Computed values

Crystal  Symmetry  System  Functional  Remark  Result  experiment
barium nickel trioxide (BaNiO3)  P63mc  -1% biaxial strain in the (0001) plane  GGA-PBEsol  without LO-TO splitting  top optical phonon 644 cm⁻¹  -
RuTa3N4  P-6m2  -  PET-MAD-S 1.6 (machine-learned potential)  -  energy of formation -0.79 eV per atom  -
HgCa2O3  R-3m  on the lattice of Cd2HgO3  GGA-PBEsol  without LO-TO splitting  top optical phonon 702 cm⁻¹  -
Hf2S  P63/mmc  +1.2% biaxial strain in the (10-10) plane  GGA-PBEsol  doubtful  density of states within about 0.2 eV of the Fermi level 0.496 states/eV per atom  -
Ni5Ta  F-43m  +2.4% uniaxial strain along [111], other dimensions held  HSEsol  -  calculated band gap 0.00 eV  -
Sr2OTe  P4/nmm  -  GGA-PBEsol  -  calculated band gap 1.83 eV  -
AuIn2ScO6  P-1  -  r2SCAN0+SOC  -  volume 11.8 Å³ per atom  -
Ag8ScZr  P4/m  -  r²SCAN  -  volume 17.8 Å³ per atom  -
bcc molybdenum  -  +0.5% uniaxial strain along [110]  revTPSS  -  density of states within about 0.2 eV of the Fermi level 0.611 states/eV per atom; mean Fermi velocity 7.987 10⁵ m/s; Drude plasma energy (mean over directions) 8.552 eV; resistivity times mean free path, ρλ (mean over directions) 6.186 10⁻¹⁶ Ω m²  Mo (Im-3m): product of resistivity and mean free path = 6.2 10⁻¹⁶ Ω m² (film, 295 K, by Fuchs' model, Fuchs-Sondheimer fit of resistivity against thickness); unstrained Mo (Im-3m): plasma energy = 7.5 eV
rock-salt burnt lime  Fm-3m  +3% shear strain between [110] and [001]  DD-RSH-CAM  -  calculated band gap 6.93 eV  unstrained CaO (NaCl type, Fm-3m): band gap = 7.0 eV (approximate value)
ZrRh2Cu  P4/mmm  -  PET-OMat-S (machine-learned potential)  -  bulk modulus 176 GPa  -
CuAgLaY  F-43m  -  HSE  doubtful: it includes the strain energy of another functional's geometry  energy of formation -0.23 eV per atom  -
ordered Sr0.5Ca0.5ScNO  Pm  -  rVV10  doubtful  hole mass (harmonic mean over directions) 1.479 m_e  -
ordered Mg0.2Cd0.4Zn0.4Te  Imm2  -  HSE  -  calculated band gap 2.00 eV  -
A15 trichromium silicide  -  -1.2% biaxial strain in the (001) plane  revTPSS  -  density of states within about 0.2 eV of the Fermi level 0.649 states/eV per atom; energy relative to the unstrained cell 6.261 meV/atom; mean in-plane stress, positive in tension -7.603 GPa  -
Sc4Dy  I4/mmm  -  HSE  doubtful  volume 27.1 Å³ per atom  -